Simulation summary

Q: What does DFT (PBEsol) give for orthorhombic CsPbBr3 in Pnma?
A: The V/N is 36.7 Å3/atom.
Measurements on it find a volume of 39.66 Å³/atom (293 K, diffraction).

Task: estimate the r2SCAN+rVV10 result for rhombohedral B3N2As in No. 155 (biaxially strained by -2.25% in the (0001) plane).
Answer: strain perpendicular to the (0001) plane 1.107 %

Task: estimate the HSE06+D3(BJ) result for Hf4ZrSSe9 in P3m1.
Answer: enthalpy of formation -1.57 eV atom⁻¹

Q: What does DFT (r2SCAN) give for NbV3Mo2Si2 in Pmm2 (+1.5% uniaxial strain along [010])?
A: The lattice constant a is 4.775 Å, the unit-cell parameter b is 4.967 Å, the unit-cell parameter c is 4.772 Å, the calculated density is 7.244 g/cm3, the average nearest-neighbour interatomic distance is 2.471 Å and the shortest Mo–neighbor distance in the first coordination shell is 2.468 Å.

Q: What does DFT (PBEsol) give for tetragonal Heusler Rh2MnSb?
A: The V/N is 14.9 Å3/atom.

Task: estimate the MS2 result for trigonal VTi2SSe5 in No. 156.
Answer: magnetization M 0.12 Bohr magnetons per atom

Task: estimate the DFT-LDA result for Ca2CdTe3 in Immm.
Answer: min. optical phonon freq. at Γ (imag. as negative) -34.88 cm-1

Q: What does DFT (r2SCAN) give for rhombohedral GaHgSbSe in No. 160 (with the lattice vectors of HgGaSbTe)?
A: The Voigt–Reuss–Hill shear modulus is 21.28 GPa, the aggregate Young's modulus Y (VRH) is 51.78 GPa, the C11 is 59.15 GPa, the C12 is 15.31 GPa, the C13 is 11.88 GPa and the C33 is 79.07 GPa.